| formula | space group | case | measured | theory | remark | result |
|---|---|---|---|---|---|---|
| C4N5S3 | P-1, No. 2 | under 3 GPa | C4N5S3 (P-1) at ambient pressure: volume 14.26 Å³/atom (293 K, diffraction) | r2SCAN+rVV10 | - | volume per atom 11.9 Å^3/atom |
| Nb2PtS6 | P-1, No. 2 | P-1 ordering | - | rev-vdW-DF2 | - | average DOS within approximately ±0.4 eV of the Fermi level 0.398 states/eV per atom |
| Al8Pd7Ni | Cm, No. 8 | - | - | HSE06 | doubtful: it includes the strain energy of another functional's geometry | heat of formation -0.82 eV per atom |
| Ba3Ag2Sb4 | C2/m | - | - | GGA-PBEsol | - | bulk elastic modulus 40 GPa |
| Cd3STe2 | P3m1, No. 156 | - | - | HSE06 | - | calculated direct band gap 0.975 eV |
| Y4AuHg | P4/mmm | - | - | GGA-PBEsol | - | frequency of the lowest Γ-point optical mode (negative values denote imaginary frequencies) 44.52 cm⁻¹ |
| Al3Ru4Mo | Fmmm, No. 69 | - | - | LDA | - | average DOS within approximately ±0.4 eV of the Fermi level 0.468 states/eV per atom |
| Zr4AsSe5 | C2/m, No. 12 | +2.4% (001) biaxial strain | - | HSE06 | - | volume per atom 24.3 Å^3/atom |
| Nb2MoNi | Fm-3m | - | - | PET-OMat-S (machine-learned potential) | - | Hill shear modulus 50.25 GPa; E_VRH 138.1 GPa; C11 224.3 GPa; C12 162.1 GPa; C44 69.33 GPa; Hill-averaged Poisson ratio 0.374 |
| ZrHf3O8 | R-3m, No. 166 | under 10 GPa | - | MACE-MPA-0+D3(BJ) (machine-learned potential) | - | volume per atom 10.5 Å^3/atom |
| Pd2Pt2Ca2P3 | I-4m2, No. 119 | - | - | r²SCAN | - | heat of formation -1.07 eV per atom |
| MgHgSi2As4 | Aem2 | - | - | GGA-PBEsol | - | volume per atom 23.8 Å^3/atom |
| CrMn8 | I4/mmm, No. 139 | in the V8Cr lattice | - | PBEsol+DMFT | - | largest long-lived d-shell local moment in the paramagnetic state 2.559 Bohr magnetons; largest instantaneous d-electron local moment 3.067 Bohr magnetons |
| CdZnSn2Te4 | P3m1, No. 156 | -1% (0001) biaxial strain | - | sX-LDA | - | calculated direct band gap 0.384 eV |
| WZr4N4 | I4/m, No. 87 | - | - | GGA-PBEsol | - | reflectance at 589 nm 55.99 %; refractive index n (λ = 589 nm) 2.969; extinction coefficient κ (λ = 589 nm) 3.351; refractive index n (λ = 193 nm) 2.236; extinction coefficient κ (λ = 193 nm) 1.750 |
| IrS2 | R-3m, No. 166 | - | - | HSE06+D3(BJ) | - | avg. Fermi velocity v_F 3.507 10⁵ m/s |